DFT results

Compound & Space group & System & Method & Remark & Calculated lowest direct bandgap [eV] & measured \\
\hline
InP & - & (110) slab, t_film = 6.2 Å & PBE & - & 1.099 & bulk InP (zincblende, F-43m): band gap 1.34 eV (300 K) \\
orthorhombic InGa2N3 & No. 44 & - & HSE06@PBE & - & 1.615 & - \\
wurtzite CdS & No. 186 & (11-20) slab, t_film = 4.1 Å & GLLB-SC & - & 4.270 & bulk CdS (greenockite, P63mc): band gap 2.4 eV \\
tetragonal ordered Na0.5Li0.5Cl & No. 123 & (110) slab, t_film = 8.1 Å & PBEsol & - & 5.324 & - \\
chalcopyrite MgSiN2 & - & (110) slab, t_film = 14.7 Å & PBE & - & 2.927 & MgSiN2 (Pna21): smallest direct gap 6.35 eV (film, optical transmittance) \\
monoclinic ordered In0.75Ga0.25Se & No. 6 & - & optB88-vdW & doubtful: the gap is so narrow that the bands may be crossed or inverted & 0.080 & - \\
MgZnSe2 & - & (11-20) film, about 8 Å thick ({110} on the underlying cubic axes) & HSE06+D3(BJ)-ATM & - & 3.325 & - \\
triclinic PbC2O4 & No. 2 & sheet, layer count 1 & rev-vdW-DF2 & - & 3.007 & - \\
monoclinic ordered W0.5Mo0.5S2 & No. 8 & sheet, layer count 1 & PBE+D3(BJ) & - & 1.798 & bulk W0.5Mo0.5S2 (alloy, P63/mmc): smallest direct gap 1.92 eV (80 K, reflectance) \\
trigonal ordered GaSe0.5S0.5 & No. 156 & - & HSE06@PBE & - & 1.936 & - \\
rhombohedral Pb4CdSTe4 & No. 160 & - & HSE06 & - & 1.103 & - \\
rhombohedral ordered Ga0.8Al0.2As & No. 160 & (11-20) slab, t_film = 4.1 Å & optB88-vdW & - & 1.846 & Ga0.8Al0.2As (alloy, F-43m): band gap 1.76 eV (film, low temperature, -400 mV bias, photocurrent onset) \\
rhombohedral Sb2Te3 & R-3m & - & HSEsol & - & 0.314 & - \\
monoclinic ordered Sb2Se1.5Te1.5 & No. 12 & sheet, N = 2 layers & SCAN & - & 0.402 & - \\
2H-GeC & - & (10-10) slab, film thickness: 11.3 Å, termination: H & PBE+D3(BJ) & - & 2.590 & - \\
trigonal MgZnSSe & No. 156 & (11-20) slab, t_film = 12.1 Å & HSE06@PBE & - & 3.296 & - \\